Task: estimate the r2SCAN meta-GGA result for Mn$_2$Fe$_2$Co$_3$ intermetallic (#139).
Answer: volume 11 Å³/atom

Task: estimate the DFT-LDA result for a Zr-on-Nb substitution in NbCo$_5$ intermetallic (#216) (1-in-4 replacement).
Answer: mean density of states in a window of roughly ±0.4 eV centred on E$_F$ 1.500 states/eV per atom, electron spin polarization in an energy window around E$_F$ -59.11 %, net spin magnetization integrated over the cell 21.52 Bohr magnetons and maximum site-projected spin moment 1.552 Bohr magnetons

Task: estimate the r2SCAN+rVV10 result for strontium lead oxide (Sr$_5$Pb$_3$O$_8$) (#44).
Answer: hole effective mass m$_h$* harmonically averaged over directions 0.381 mₑ

Task: estimate the DFT-LDA result for Ni (Fm-3m).
Answer: mean density of states in a window of roughly ±0.2 eV centred on E$_F$ 1.722 states/eV per atom, Fermi-surface average of v$_F$ 2.749 10⁵ m/s, electron spin polarization in an energy window around E$_F$ -78.80 % and maximum site-projected spin moment 0.606 Bohr magnetons
Experiment gives it an ordered moment of 0.62 μB (for Ni, neutron scattering).

Task: estimate the optB88-vdW result for Hg$_4$CdSSe$_4$(010) surface (#44) (film 8.6 angstroms in thickness) (remark: doubtful: it includes the strain energy of another functional's geometry).
Answer: surface energy per unit area 0.4 J m⁻²

Task: estimate the HSE06 hybrid DFT result for potassium silver arsenide (K$_3$Ag$_3$As$_2$) (#166).
Answer: ρ$_{calc}$ 4.295 g/cm3, mean distance to the closest neighbouring atom 2.905 Å, lattice constant a 6.071 Å, length of lattice vector c 21.47 Å and average distance between As and its 3 nearest neighbours 2.555 Å
In experiments on K3Ag3As2 (R-3m), a = 5.99, c = 21.35 Å (diffraction).

Q: What does r2SCAN meta-GGA give for Sc substituting for Zr in ZrTe (P-6m2) (1 in 18)?
A: The substitutional energy is -0.5 eV.

Task: estimate the PET-OMat-S (machine-learned potential) result for the (100) surface of RhIr2Te6 (C2/m) (10.0 Å film).
Answer: surface energy per unit area 0.5 J m⁻²

Task: estimate the DFT (PBEsol) result for OsCs$_2$O$_2$Cl$_4$(100) surface (#139) (film 10.8 angstroms in thickness).
Answer: ionization potential (IP) 5.7 eV

Q: What does r2SCAN+D3(BJ) give for a neutral C-on-N antisite in AgNCO (P21/m) (32-atom cell)?
A: The avg. 1NN radial relaxation around the defect (+ outward, − inward) is 0.036 Å and the maximum host-atom displacement Δr$_{max}$ is 0.264 Å.

Task: estimate the DFT (PBEsol) result for the (10$\bar{1}$0) facet of nickel copper tin antimonide (Ni$_6$Cu$_3$Sn$_2$Sb) (#164) (film 3.6 angstroms in thickness).
Answer: theoretical electronic band gap 0.0 eV

Q: What does r2SCAN meta-GGA give for the (110) facet of Ni$_3$ZnAl$_2$ intermetallic (#123) (film 6.1 angstroms in thickness)?
A: The mean density of states in a window of roughly ±0.2 eV centred on E$_F$ is 0.415 states/eV per atom.

Q: What does r2SCAN+D3(BJ) give for chalcopyrite BeGeAs$_2$?
A: The theoretical largest spacing between adjacent energy levels near the Fermi level is 0.897 eV and the theoretical highest occupied to lowest unoccupied eigenvalue gap is 0.897 eV.

Q: What does DFT-LDA give for barium silver phosphide (Ba$_4$AgP) (#10)?
A: The mean density of states in a window of roughly ±0.4 eV centred on E$_F$ is 0.847 states/eV per atom.

Q: What does r2SCAN meta-GGA give for the (100) facet of Pd$_6$CuAl$_2$ intermetallic (#69) (film 8.0 angstroms in thickness)?
A: The mean distance to the closest neighbouring atom is 2.514 Å, the extent of the slab's atomic coordinates along the surface normal is 6.138 Å and the shortest interatomic distance d$_{min}$ is 2.478 Å.

Task: estimate the HISS result for the (110) surface of HfZr4Ag (P4/mmm) (6.6 Å film).
Answer: mean density of states in a window of roughly ±0.2 eV centred on E$_F$ 1.042 states/eV per atom